Computed values

| Compound | Space group | Case | Functional | Remark | Result | observed |
|---|---|---|---|---|---|---|
| Mo2 Ta1 Ti1 | F-43m, No. 216 | - | PET-OMAD-S (machine-learned potential) | - | v_L (polycrystal) 4.835 km s⁻¹; isotropic aggregate V_S 2.052 km s⁻¹; Debye temperature derived from elastic moduli 275.2 K | - |
| ordered Ge0.25Si0.75 | P3m1, No. 156 | ε_biax = -1.2% in the (0001) plane | mBEEF | - | mean atomic volume 20.0 Å³/atom | - |
| In2Al2PAs3 | Pmm2 | - | PBEsol | - | mean atomic volume 24.7 Å³/atom | - |
| Au2 Ga1 Sc1 | Fm-3m, No. 225 | - | PBEsol | - | N(E) within ~0.2 eV of E_F 0.422 states/eV per atom; average electron speed at the Fermi level 7.565 10⁵ m/s; Hill shear modulus 15.63 GPa; Young's modulus (Voigt–Reuss–Hill average) 44.99 GPa; elastic tensor component C11 129.7 GPa; elastic tensor component C12 121.0 GPa | - |
| Ge1 La1 Pt1 | Fdd2, No. 43 | - | PET-OMAD-S (machine-learned potential) | - | Γ-point frequency of the computational cell's topmost phonon branch 226.4 cm⁻¹ | - |
| Ir1 Pt10 Rh1 | I4/mmm, No. 139 | ε_biax = +1.5% in the (001) plane | PBEsol | - | wavenumber of the lowest-lying optical phonon at the Brillouin zone centre (negative if imaginary) 56.11 cm⁻¹ | - |
| Al1 Li1 Se2 | P-4m2, No. 115 | - | HSE06 | - | calculated smallest valence-to-conduction band gap at the same k-point 2.906 eV | Al1 Li1 Se2 (Pna21): band gap 3.6 eV (powder, optical band gap) |
| Al1 Ga3 N3 P1 | P3m1, No. 156 | - | PBEsol | doubtful | intrinsic resistivity at 300 K 30.8 μΩ-cm | - |
| Al1 As1 In1 P1 | Pmm2, No. 25 | uniaxial ε_[001] = +1.5%, ε_⊥ = 0 | r2SCAN+D3(BJ) | - | calculated smallest valence-to-conduction band gap at the same k-point 1.312 eV | - |
| O1 Se1 Zr1 | P4/nmm, No. 129 | - | rev-vdW-DF2 | - | mean atomic volume 15.1 Å³/atom | - |
| Cs1 H4 Rb3 Se4 | P1, No. 1 | - | r²SCAN | - | bulk elastic modulus 11 GPa | - |
| HfV2MoO6 | R3 | - | vdW-DF-cx | doubtful | net magnetic moment μ 0.20 Bohr magnetons per atom | - |